First-principles data

Task: estimate the r²SCAN result for manganese in Fm-3m, No. 225.
Answer: volume 11 Å³/atom
In the lab, Mn (I-43m) shows a volume of 12.21 Å³/atom (298 K, diffraction).

Task: estimate the vdW-DF result for GaSc3AlN5 in Cm.
Answer: hole mass (harmonic mean over directions) 0.476 m_e

Task: estimate the PBE+U result for V2Ag2CaO7 in I4/mmm, No. 139.
Answer: largest spin moment on one atom 0.000 μB

Task: estimate the MS2 result for a sheet of indium monoselenide (biaxially strained in plane by -0.75%).
Answer: mean electron mass 0.21 m_e

Task: estimate the GGA-PBE result for NiCoSi in F-43m, No. 216.
Answer: net moment 0.4 μB/atom

Task: estimate the SevenNet-l3i5 (machine-learned potential) result for ZrTa4C5 in R-3m (-2% biaxial strain in the (0001) plane).
Answer: energy relative to the unstrained cell 14.29 meV/atom and mean in-plane stress, positive in tension -10.06 GPa

Q: What does SevenNet-0 (machine-learned potential) give for Sr2TiNbO6 in P4/mmm (remark: without LO-TO splitting)?
A: The top optical phonon is 582 cm-1.

Q: What does EAM (force field) give for FeCoAl2 in Fm-3m?
A: The shear modulus (Hill average) is 39.43 GPa, the Young's modulus (Hill average) is 106.8 GPa, the elastic constant C11 is 144.0 GPa, the elastic constant C12 is 111.4 GPa, the elastic constant C44 is 70.17 GPa and the Poisson's ratio (Hill average) is 0.354.

Task: estimate the PET-OMAD-S (machine-learned potential) result for CdSnSeTe in P4/mmm, No. 123.
Answer: lowest optical phonon at the zone centre (negative if imaginary) -43.51 cm⁻¹

Task: estimate the r²SCAN+D3(BJ)-ATM result for AuScF4 in Cmmm.
Answer: calculated smallest direct gap 1.369 eV

Task: estimate the HSE06 result for InGa5As6 in P3m1, No. 156.
Answer: calculated band gap 0.9 eV

Q: What does GGA-PBEsol give for Ti3Ni3Ga2B in Amm2 (+2% biaxial strain in the (001) plane)?
A: The calculated band gap is 0.0 eV.

Task: estimate the GGA-PBEsol result for HfZr2TiO8 in C222 (+3% biaxial strain in the (001) plane, other dimensions held) (remark: doubtful).
Answer: hole mass (harmonic mean over directions) 3.585 m_e

Task: estimate the r²SCAN result for InZr2B in P6_3/mmc, No. 194.
Answer: density of states within about 0.2 eV of the Fermi level 0.569 states/eV per atom

Q: What does MACE-MPA-0 (machine-learned potential) give for Sc2InAl2N5 in R-3m (+1% uniaxial strain along [0001])?
A: The energy relative to the unstrained cell is 1.179 meV/atom and the uniaxial stress, positive in tension is 3.567 GPa.

Q: What does optB88-vdW give for NbNaO2S in P4/mmm, No. 123?
A: The calculated band gap is 0.9 eV.

Q: What does PET-MAD-S 1.6 (machine-learned potential) give for AgZrGe in I4/mmm, No. 139?
A: The volume is 18 Å³/atom.

Q: What does PET-OMat-S (machine-learned potential) give for Ni6SiGe2 in P-6, No. 174?
A: The volume is 12 Å³/atom.

Task: estimate the GGA-PBE result for Hf2PbSnO6 in Amm2, No. 38 (biaxially strained by -1% in the (010) plane).
Answer: hole mass (harmonic mean over directions) 0.562 m_e

Q: What does GGA-PBE give for NiFe2 in I4/mmm, No. 139?
A: The lattice constant a is 2.489 Å, the lattice constant c is 11.09 Å, the density is 8.239 g/cm³, the mean distance to the nearest neighbour is 2.489 Å and the shortest distance from Ni to another atom is 2.489 Å.

Task: estimate the HSE06@PBE result for Ga3AlO6 in R3, No. 146.
Answer: calculated band gap 5.1 eV
Experimentally, Al0.5Ga1.5O3 (alloy, monoclinic beta, C2/m) has a band gap of 5.15 eV (film, XPS energy loss onset).

Task: estimate the PET-MAD-S 1.6 (machine-learned potential) result for ZrO2 in Pca21 (+1.5% uniaxial strain along [010]).
Answer: volume 11 Å³/atom
Measurements on unstrained ZrO2 (Pca21) find a volume of 11.28 Å³/atom (diffraction).

Q: What does Stillinger-Weber (force field) give for Zn3S2Se in P3m1, No. 156 (at 1.5 gigapascals)?
A: The volume is 21 Å³/atom.

Q: What does GGA-PBE give for NaLiTa2O6 in Cmmm?
A: The energy of formation is -2.6 eV/atom.

Q: What does GGA-PBE give for Zn3Hg3Mg2S8 in P3m1, No. 156 (biaxially strained by -2% in the (0001) plane)?
A: The strain normal to the (0001) plane is 1.510 %.

Q: What does PET-OMAD-S (machine-learned potential) give for CaZn2N2 in P-3m1 (on the lattice of SrZn2N2)?
A: The lowest optical phonon at the zone centre (negative if imaginary) is 133.4 cm⁻¹.

Q: What does GGA-PBE give for a sheet of InAgI2 (uniaxial ε = -1.6% along the shortest lattice translation)?
A: The energy relative to the unstrained cell is 0.649 meV/atom and the uniaxial stress, positive in tension is -0.191 N/m.

Q: What does LDA+SOC give for eta-Sn4Au in Ccce, No. 68 (biaxially strained by +0.5% in the (001) plane)?
A: The density of states within about 0.2 eV of the Fermi level is 0.460 states/eV per atom.

Q: What does PBE+D4 give for wurtzite gallium phosphide in P6_3mc, No. 186 (biaxially strained by -1.5% in the (0001) plane)?
A: The calculated band gap is 1.4 eV.
In the lab, GaP (P63mc) shows a band gap of 2.19 eV (nanostructure, film, 10 K, photoluminescence excitation).

Q: What does GGA-PBEsol give for CoIr2Ru3 in C2/m, No. 12?
A: The net moment is 0.1 μB/atom.

Q: What does GGA-PBE give for Cu4Ni2Co in Imm2, No. 44 (+2.25% strain along the [010] axis, no transverse cell relaxation)?
A: The net moment is 0.3 μB/atom.

Q: What does r²SCAN give for Ti3HfO8 in I4/mmm, No. 139?
A: The density is 6.486 g/cm³, the mean distance to the nearest neighbour is 2.097 Å, the lattice constant a is 4.868 Å, the lattice constant c is 9.727 Å and the mean distance from the Ti site to its 8 nearest neighbours is 2.094 Å.